Simulation summary

Within r²SCAN, CuAlSSe [Pc] (P1 order with 50% unlike pairs) is found to have a direction-averaged hole mass m_h (harmonic mean) of 0.711 m_e and a ΔE vs. I212121 order of -1.398 meV/atom. Pb3STeSe [C2/m] (-1.2% biaxial strain in the (100) plane) was studied in GGA-PBEsol, where its mean atomic volume equals 28.7 A^3/atom. Within HISS, Nb3Mn8Zn [P3m1] (remark: doubtful: the average over energy may be far from the value at the Fermi level itself, and can even change the other way) is found to have a density of states N(E) averaged over approximately E_F ± 0.4 eV of 0.535 states/eV per atom. C4H12Ag2N4O8Pt [P21/c] (at 1.5 GPa) was studied in HSE06+D3, where its calculated minimum vertical band gap equals 2.681 eV. full-Heusler CrCo2Ge (-4.5% biaxial strain in the (110) plane) was studied in GGA-PBEsol, where its mass density equals 9.417 g/cm³, its average nearest-neighbor distance ⟨d_NN⟩ equals 2.339 Å, its shortest bond length from Co to its first coordination sphere equals 2.337 Å, its longest Co–X distance (X = first-shell neighbor) equals 2.475 Å and its perpendicular strain ε_⊥ along the (110) normal equals 3.534 %. BaRhSi [P213] was studied in GGA-PBEsol, where its mean atomic volume equals 23.9 A^3/atom. Within r²SCAN, Nb3S [Pm-3n] is found to have a ΔH_f of -0.25 eV atom⁻¹. Within MACE-MPA-0 (machine-learned potential), MoMnCo6 [P-6m2] is found to have a mean atomic volume of 11.4 A^3/atom. YCr2AlO6 [R3] (R3 order with 12% unlike pairs) was studied in PBEsol+U (remark: not the ground state), where its net magnetic moment μ equals 0.60 Bohr magnetons per atom. ordered W0.5Mo0.5Co [P4/mmm] was studied in MS2, where its ΔH_f equals 0.05 eV atom⁻¹. Within GGA-PBEsol, AgAlSTe [P1] (P1 order with 58% unlike pairs) is found to have a mean atomic volume of 24.9 A^3/atom. Within r2SCAN+rVV10, a sheet of Ge2S3Te is found to have a density of states N(E) averaged over approximately E_F ± 0.2 eV of 0.210 states/eV per atom. In the lab, SiO2 (P3121) shows a volume of 12.56 Å³/atom (diffraction). silica (SiO2) [I41/amd] (started as anatase) was studied in BKS (force field), where its mean atomic volume equals 8.2 A^3/atom. Mn2FeSi [P4/mmm] was studied in DFT-LDA, where its density of states N(E) averaged over approximately E_F ± 0.2 eV equals 0.885 states/eV per atom, its Fermi velocity averaged over the Fermi surface equals 2.350 10⁵ m/s, its degree of spin polarisation around E_F equals 19.77 %, its largest single-site spin moment (m_max) equals 1.760 Bohr magnetons, its MAE (positive for easy axis) equals 0.015 meV/atom and its uniaxial magnetocrystalline anisotropy constant K_u (positive for easy axis) equals 0.212 MJ/m³. Within MACE-MPA-0 (machine-learned potential), HfTiNi4Si4 [Cmmm] is found to have a mean atomic volume of 13.4 A^3/atom. CoGaAl [P42/mmc] was studied in MACE-MPA-0 (machine-learned potential), where its mean atomic volume equals 14.7 A^3/atom. BaCoO2 [P4/nmm] was studied in HSE (remark: not the ground state), where its net magnetic moment μ equals 0.75 Bohr magnetons per atom. In2Sc3GaN6 [Pm] was studied in GGA-PBEsol, where its CBM effective mass equals 0.27 m_e. NbRu2Al6 [Fmmm] was studied in PET-OMat-S (machine-learned potential), where its mean atomic volume equals 15.0 A^3/atom. Within GGA-PBEsol, La2PdP2 [P63/mmc] (at 1.5 GPa) is found to have a mean atomic volume of 22.6 A^3/atom. HgZn2Cd2STe4 [P1] (P1 order with 56% unlike pairs) was studied in GGA-PBEsol, where its ΔH_f equals -0.38 eV atom⁻¹. Within PET-MAD-S 1.6 (machine-learned potential), SrTiH4 [R-3m] (at 8 GPa) is found to have a minimum optical phonon frequency ω_min at the Γ point (imaginary modes negative) of 152.7 cm⁻¹. CdSnO2 [I-42d] (on the lattice of CdZnO2) was studied in r²SCAN, where its calculated electronic band gap equals 0.00 eV. Within HSE, UPdSb2 [P4/nmm] (+3% biaxial strain in the (001) plane, other dimensions held) is found to have a calculated electronic band gap of 0.00 eV.